formula, space group, system, theory, computed smallest direct gap [eV], observed
glaserite-type MgBaNa₂P₂O₈, "P3̄m1, #164", -, HSE06@PBE, 6.894, -
BiSbAs₂O₈, "Pm, #6", +2% uniaxial strain along [001], PBE, 3.083, -
PtHfSSe₃, -, 2D form, r2SCAN, 1.022, -
cubic SnBaO₃, -, on the lattice of PbSnO3, GW (G0W0@PBE), 2.554, "unstrained SnBaO3 (cubic perovskite, Pm-3m): smallest direct gap 3.1 eV (single crystal, optical transmission)"
SnS₂ (tin sulfide), "Fd3̄m, #227", +0.8% uniaxial strain along [111], PBEsol, 1.152, "unstrained SnS2 (CdI2 type (C6), P-3m1): smallest direct gap 2.88 eV (direct transition, optical absorption)"
Pb₆S₃SeTe₂, "C2/m, #12", -, PBE, 0.583, -
NiAs₂ (nickel arsenide), "C2/c, #15", -, HSE06, 1.538, "NiAs2 (β, rammelsbergite, marcasite type, Pnnm): band gap 0.05 eV (ceramic, approximate thermal gap from 400-500 K data, sintered sample, resistivity versus temperature)"
TiO2, P3121, -, HSEsol, 4.912, "TiO2 (anatase, I41/amd): smallest direct gap 3.5 eV"
Al3PBiSb, P3m1, -, PBEsol0, 0.807, -
TiBaO₂S, "P4/mmm, #123", -, HSE06, 1.720, -
Zn₇S₅Se₂, "I4̄m2, #119", +3.38% shear strain between [001] and [100], PBEsol+D3, 1.932, -
ordered Ga₀.₅Al₀.₅N, "P3m1, #156", +1% biaxial strain in the (0001) plane, PBE, 2.636, -
ordered Cd₀.₅Zn₀.₅S, "P3m1, #156", -, PBEsol, 1.315, -
thortveitite-type Lu₂Si₂O₇, -, -, mBJ, 7.460, "optical gap 7.15 eV (10 K, exciton peak in synchrotron VUV luminescence excitation)"
cubic perovskite TaAgO₃, -, -, HSE06@PBE, 4.152, -
beta-In₂Se₃, "R3̄m, #166", -, r2SCAN+D3(BJ), 0.700, "smallest direct gap 1.16 eV (β, in the basal plane, 300 K, E perpendicular to c, absorption)"
GeI₂, -, 2D form, HSE06@PBE, 3.217, -
GeSi3O8, Immm, -, PBEsol, 3.652, -
AsSbSe₃, -, 2D form, rev-vdW-DF2, 1.008, -
GaSc₅N₆ (gallium scandium nitride), "P6̄m2, #187", -, HSE06, 2.623, -
ZrHf₃S₆Se₂, "Pm, #6", -, HSE06, 1.410, -
ordered AlSb₀.₇₅P₀.₂₅, "P4̄3m, #215", "-3% biaxial strain in the (001) plane, other dimensions held", HSE06@PBE, 1.304, -
Mg₄TeSeS₂, "Cm, #8", -, PW91, 2.015, -
Sn₂Ge₃SiN₈, "C2, #5", +2.4% biaxial strain in the (001) plane, PBE, 0.914, -